Calculated properties

B2 MnNi by DFT-LDA => electronic density of states near the Fermi level (within about 0.2 eV) 0.914 states/eV per atom, mean Fermi velocity ⟨vF⟩ 3.226 10⁵ m/s, spin polarization near EF -45.29 %, largest on-site spin moment 3.182 μ_B
ZrWTe8 (P422), +2.4% uniaxial strain along [110] by DFT-LDA => electronic density of states near the Fermi level (within about 0.2 eV) 0.287 states/eV per atom
AlBiGaN (No. 25) by r²SCAN => electronic density of states near the Fermi level (within about 0.2 eV) 0.319 states/eV per atom, mean Fermi velocity ⟨vF⟩ 7.796 10⁵ m/s
TaWAs2 (Pmm2) by optB88-vdW => electronic density of states near the Fermi level (within about 0.2 eV) 0.438 states/eV per atom, mean Fermi velocity ⟨vF⟩ 4.068 10⁵ m/s
face-centered cubic lead, at 1 GPa by DFT-LDA => electronic density of states near the Fermi level (within about 0.2 eV) 0.486 states/eV per atom, mean Fermi velocity ⟨vF⟩ 14.38 10⁵ m/s, direction-averaged Drude plasma frequency 9.586 eV, directionally averaged resistivity–mean free path product 7.881 10⁻¹⁶ Ω m²; vs observed: Pb (Fm-3m) at ambient pressure: plasma energy 7.36 eV (Drude fit by eye to infrared optical constants)
AlGa3N2P2 (No. 156) by GGA-PBE => electronic density of states near the Fermi level (within about 0.2 eV) 0.087 states/eV per atom
B1 indium phosphide by GGA-PBE => electronic density of states near the Fermi level (within about 0.2 eV) 0.523 states/eV per atom, mean Fermi velocity ⟨vF⟩ 7.278 10⁵ m/s
Sb (Pm-3m) by WC (remark: doubtful) => electronic density of states near the Fermi level (within about 0.2 eV) 0.498 states/eV per atom
AsCuTe2 (No. 166) by r²SCAN => electronic density of states near the Fermi level (within about 0.2 eV) 0.336 states/eV per atom
Co-Au compound Co3Au (No. 221), +4.5% uniaxial strain along [111] by vdW-DF-C09 => electronic density of states near the Fermi level (within about 0.2 eV) 1.150 states/eV per atom, mean Fermi velocity ⟨vF⟩ 3.032 10⁵ m/s, spin polarization near EF -75.99 %, largest on-site spin moment 1.664 μ_B
rutile WO2 (P42/mnm) by GGA-PBE => electronic density of states near the Fermi level (within about 0.2 eV) 0.314 states/eV per atom
PtS2Se2Ti (No. 164) by rev-vdW-DF2 (remark: doubtful) => electronic density of states near the Fermi level (within about 0.2 eV) 0.338 states/eV per atom
Ag3GeLa3Si2 (No. 174), -0.5% biaxial strain in the (0001) plane by r²SCAN (remark: doubtful) => electronic density of states near the Fermi level (within about 0.2 eV) 0.121 states/eV per atom
GeSiTi (No. 15), +2% uniaxial strain along [001], other dimensions held by vdW-DF-C09 => electronic density of states near the Fermi level (within about 0.2 eV) 0.389 states/eV per atom
Hf-Ta-Ni compound HfTaNi6 (No. 187), +2% biaxial strain in the (11-20) plane by PW91 => electronic density of states near the Fermi level (within about 0.2 eV) 0.464 states/eV per atom
L12 Ag3Au (No. 221), on the lattice of Ag3In by DFT-LDA => electronic density of states near the Fermi level (within about 0.2 eV) 0.266 states/eV per atom, mean Fermi velocity ⟨vF⟩ 10.69 10⁵ m/s, polycrystalline shear modulus in the Voigt-Reuss-Hill approximation 28.73 GPa, E_Hill 79.18 GPa, elastic constant C11 130.7 GPa, elastic constant C12 97.06 GPa